DFT results

Sc5PtP (P3m1, trigonal) by r2SCAN → mean atomic volume 23.1 Å³/atom
TlRhTe2 (R-3m, rhombohedral), non-spin-polarized by r2SCAN → formation enthalpy -0.37 eV atom⁻¹
ordered Sr0.5Ca0.5SiO3 (Fm-3m, cubic), non-spin-polarized by r2SCAN → mean atomic volume 9.5 Å³/atom
MnF3 (I4_122, tetragonal) by r2SCAN+U → mean atomic volume 19.8 Å³/atom; vs measured: MnF3 (C2/c): volume 12.55 Å³/atom (diffraction)
GdFeO3 (Pnma) by r2SCAN+U → formation enthalpy -2.81 eV atom⁻¹; vs measured: formation enthalpy -1370 kJ/mol (compiled experimental thermochemistry)
PtTeCl2 (C2/m) by rev-vdW-DF2 → net magnetization 0.00 μB/atom
Tl4V2O7 (P-3m1, trigonal) by r2SCAN+rVV10 → shear modulus μ 17 GPa, modulus of elasticity in tension 46 GPa
Na3NCl6 (P-1), start: HSE06 by G₀W₀@HSE06 → lowest direct QP gap from one-shot GW starting from HSE06 6.55 eV, excess of the smallest direct quasiparticle bandgap over the fundamental one in one-shot GW from HSE06 0.02 eV